1. Hf4S7Te in R3m, no. 160: MACE-MPA-0 (machine-learned potential) second-order elastic constant C44 23.75 GPa
2. Mg3ZnO4 in Pm-3m, +2.25% shear strain between [001] and [110]: SevenNet-0 (machine-learned potential) E(ε) − E(0) 1.480 meV per atom, stress in shear 2.158 GPa
3. indium(II) sulfide in F-43m, no. 216: PBE+D3(BJ) formation enthalpy -0.30 eV/atom; vs experimental value: InS (Pnnm): formation enthalpy -33 kcal/mol (298 K)
4. ErGa2 in P6/mmm, no. 191: DFT (r2SCAN) (remark: doubtful: it relaxed to a cell whose proportions differ from the given one's by over 8%) V/N 21.3 Å³ per atom; vs experimental value: volume 20.66 Å³/atom (diffraction)
5. SnSiO4 in P2_1, no. 4, under uniaxial strain of -0.75% in the [001] direction: DFT-PBEsol V/N 18.0 Å³ per atom
6. Li2CuW2O8 in P-1, no. 2, +3% uniaxial deformation along [100], cell otherwise fixed: revPBE magnetization M 0.08 μB/atom
7. SrFCl in P4/nmm, on the lattice of BaFCl: PBE+rVV10L calculated VBM–CBM gap 4.90 eV
8. CdZnSeTe in I-4m2, no. 119: MACE-MPA-0 (machine-learned potential) formation enthalpy -0.56 eV/atom
9. Al6P5As in C222, no. 21: DFT (LDA) electron effective mass 0.31 m_0
10. SnBi2Se2S in Imm2, no. 44, under uniaxial strain of -0.5% in the [010] direction: PET-OMat-S (machine-learned potential) V/N 27.0 Å³ per atom
11. rhombohedral BiAlO3: DFT-PBE (remark: doubtful: it includes the strain energy of another functional's geometry) formation enthalpy -2.02 eV/atom
12. Pb3SnTi2O9 in Cm, no. 8: SevenNet-l3i5+D3(BJ) (machine-learned potential) (remark: without LO-TO splitting) highest optical phonon frequency at Γ 768 1/cm